{"formula": "monoclinic AgVF6", "sg": "C2/m", "case": "+1% uniaxial strain along [010]", "xc": "Hartree-Fock", "theoretical band gap [eV]": 10.62}
{"formula": "rhombohedral CuMn2SnO6", "sg": "R3", "xc": "r²SCAN", "density of states within about 0.2 eV of the Fermi level [states/eV per atom]": 0.494, "spin polarisation near the Fermi level [%]": 100, "largest spin moment on one atom [μB]": 3.707}
{"formula": "Zn3S2Te", "sg": "P3m1", "xc": "PET-OMat-S+D3(BJ) (machine-learned potential)", "remark": "without LO-TO splitting", "highest zone-center phonon frequency [cm⁻¹]": 329}
{"formula": "monoclinic CrIr2", "sg": "C2/m", "xc": "MACE-MPA-0 (machine-learned potential)", "volume [Å³ per atom]": 13.7}
{"formula": "tetragonal GaBP2", "sg": "P-4m2", "case": "+0.8% uniaxial strain along [100]", "xc": "LDA", "energy relative to the unstrained cell [meV/atom]": 0.622, "uniaxial stress, positive in tension [GPa]": 1.662}
{"formula": "CdZn2S2Se", "sg": "I-4m2", "xc": "GGA-PBEsol", "volume [Å³ per atom]": 22.0}
{"formula": "tetragonal InVO4", "sg": "I4_1/a", "case": "on the lattice of ScVO4", "xc": "GGA-PBEsol", "remark": "doubtful: two programs disagree under PBEsol; without LO-TO splitting", "highest zone-center phonon frequency [cm⁻¹]": 845, "observed": "unstrained InVO4 (Cmcm): highest zone-centre phonon 918 cm⁻¹ (Raman)"}
{"formula": "monoclinic HfTiSe4", "sg": "C2/m", "case": "on the lattice of HfSnSe4", "xc": "r2SCAN+rVV10", "lowest optical phonon at the zone centre (negative if imaginary) [cm⁻¹]": -80.12}
{"formula": "Cd2HgZnSe4", "sg": "Cm", "case": "-0.8% biaxial strain in the (001) plane", "xc": "PET-OMat-S (machine-learned potential)", "volume [Å³ per atom]": 28.2}
{"formula": "In4SeS3", "sg": "Cm", "xc": "SCAN+rVV10", "remark": "doubtful: the cell isn't fully relaxed", "hole mass (harmonic mean over directions) [m_e]": 0.288}
{"formula": "tetragonal MgCdSSe", "sg": "P4/mmm", "xc": "PET-MAD-S 1.6 (machine-learned potential)", "shear modulus (Hill average) [GPa]": 38.54, "Young's modulus (Hill average) [GPa]": 98.12, "elastic constant C11 [GPa]": 124.7, "elastic constant C12 [GPa]": 47.11, "elastic constant C13 [GPa]": 45.25, "elastic constant C33 [GPa]": 123.6}
{"formula": "Mo2GaC MAX phase", "sg": "P63/mmc", "case": "+2% uniaxial strain along [1-100], other dimensions held", "xc": "PET-OMat-S (machine-learned potential)", "energy relative to the unstrained cell [meV/atom]": 4.355, "uniaxial stress, positive in tension [GPa]": 5.088}